Simulation summary

- BaMg3La2 (P4/mmm): PBEsol V/N 32.6 Å3/atom
- ordered LuTe0.5S0.5 (R3m): r2SCAN V/N 23.0 Å3/atom
- Na2AgPO4 (I-42m): MACE-MPA-0 (machine-learned potential) V/N 14.2 Å3/atom
- MnFe2 (Cmcm): MEAM (force field) V/N 12.0 Å3/atom
- ordered Sc0.8Al0.2N (I4/m): r2SCAN V/N 10.8 Å3/atom
- ordered Zn0.2Hg0.8Se0.4Te0.6 (I-4m2): LDA V/N 29.2 Å3/atom
- RhNiCu2 (Pmm2): BLYP V/N 13.0 Å3/atom
- rock-salt chromium monocarbide: HSE06 V/N 8.9 Å3/atom
- A15 Ta3Pt: BEEF-vdW V/N 17.6 Å3/atom
- ordered Mg0.75Hg0.25Te (P-43m), +3% uniaxial strain along [001]: PBEsol V/N 33.8 Å3/atom
- ScGeSbTe4 (R3m), +3% biaxial strain in the (0001) plane: r²SCAN+rVV10 V/N 31.0 Å3/atom
- powellite (calcium molybdenum oxide), +1% uniaxial strain along [001]: r2SCAN V/N 13.0 Å3/atom; vs observed: unstrained CaMoO4 (I41/a): volume = 12.98 Å³/atom (diffraction)